DFT results

According to r2SCAN+rVV10, CS2 (P4_2/mnm) has a theoretical Eg of 3.10 eV. At the PBEsol level, U3Si (I4/mcm) (biaxial ε∥ = +1.6%, (100) plane) shows a theoretical Eg of 0.00 eV. Experiment gives unstrained U3Si (I4/mcm) a band gap of 0 eV (metallic, no gap). At the MS2 level, InB4NP4 (R3m) (on the lattice of GaB4NP4) shows a theoretical Eg of 0.00 eV. At the HSE12s level, Rh2UGe2 (I4/mmm) shows a theoretical Eg of 0.00 eV. Experiment gives Rh2UGe2 (phase not stated) a band gap of 0 eV (a metal, no gap). According to DD-PBE0, ScRb3F6 (Fm-3m) has a theoretical Eg of 11.51 eV. At the MVS level, Ga2NiCo (P4mm) shows a theoretical Eg of 0.00 eV. At the HSE06 level, WNi (Pmma) shows a theoretical Eg of 0.00 eV. According to r2SCAN, Zr2Nb2Cr6CoNi (P2/m) (on the lattice of Ta2Nb2Cr6CoNi) has a theoretical Eg of 0.00 eV. At the MS-PBEl level, Al3B4N6As (R3m) shows a theoretical Eg of 0.00 eV. According to B1WC, C3H20N4Se10 (Fmm2) (cell parameters taken from C3H20N4S10) has a theoretical Eg of 2.02 eV. According to rev-vdW-DF2, NbS3-I (shear strain of +1.5% between the [100] and [010] directions) has a theoretical Eg of 0.18 eV. Measurements on unstrained NbS3 (P-1) find a band gap of 1.0 eV (photoconduction edge). At the LDA level, InGaPAs (Pmm2) shows a theoretical Eg of 0.22 eV. At the vdW-DF-C09 level, Al2Sc2B3N7 (Imm2) (cell parameters taken from Ga2Al2B3N7) shows a theoretical Eg of 1.20 eV. According to PBEsol+DMFT, Al5CoMn4 (P4/mmm) (biaxial ε∥ = +1%, (001) plane) has a theoretical Eg of 0.00 eV. According to rev-vdW-DF2, AsTe2 (C2/m) (-3% strain applied along the [100] axis) (remark: doubtful: the gap is so narrow that the bands may be crossed or inverted) has a theoretical Eg of 0.03 eV. At the BEEF-vdW level, MnLaGe (P4/nmm) (+2% strain applied along the [001] axis) shows a theoretical Eg of 0.00 eV. According to PBEsol, SrSn3Ti4O12 (Amm2) (-1.5% uniaxial strain along [010], other dimensions held) has a theoretical Eg of 1.15 eV. According to rev-vdW-DF2, S (Cmcm) (at p = 3 GPa) has a theoretical Eg of 0.64 eV. Experimentally, S (native sulfur, Fddd) at ambient pressure has a band gap of 2.6 eV (approximate). According to WC, Ag2Mn2AsS6 (C2/m) (C2/m-type order, 67% pairs of dissimilar atoms) (remark: not the ground state) has a theoretical Eg of 0.00 eV. According to LDA+U, ordered PbZnS0.5Se1.5 (R3m) (cell parameters taken from Pb2Cd2SSe3) has a theoretical Eg of 0.75 eV. At the rev-vdW-DF2 level, ZrSeTe (P3m1) (+2.4% biaxial strain in the (0001) plane, other dimensions held) shows a theoretical Eg of 0.00 eV. At the HSE12 level, Zr3CP (Cmcm) shows a theoretical Eg of 0.00 eV. At the DD-PBE0 level, NaLiTiTeO6 (R3) shows a theoretical Eg of 5.54 eV. According to PBEsol, CsRbNaYCl6 (F-43m) (-0.8% biaxial strain in the (001) plane) has a theoretical Eg of 5.03 eV. According to HISS, Li10SiP2Se12 (P4_2mc) has a theoretical Eg of 2.88 eV. According to HSE06, Co2Nb (P6_3/mmc) (biaxial ε∥ = -1.5%, (10-10) plane) has a theoretical Eg of 0.00 eV. Measurements on unstrained Co2Nb (MgCu2 type, Fd-3m) find a band gap of 0 eV (a metal, no gap). According to DD-r2SCANH, dimorphite (As4S3) (+1% biaxial strain in (001), no Poisson relaxation) has a theoretical Eg of 3.64 eV. According to DD-r2SCANH, YLaCN2O2 (P3m1) has a theoretical Eg of 5.94 eV. At the HSE06+D3(BJ) level, C16H11ClO (P1) (+1% biaxial strain in (001), no Poisson relaxation) shows a theoretical Eg of 3.08 eV. According to HSE06, Sn2Cd2SeTe3 (Cmmm) has a theoretical Eg of 0.00 eV. According to HSEsol, Cu7Si2 (P-3m1) has a theoretical Eg of 0.00 eV. At the LDA level, ordered Ta0.1Nb0.9 (P4/mmm) (biaxial ε∥ = +1%, (001) plane) shows a theoretical Eg of 0.00 eV.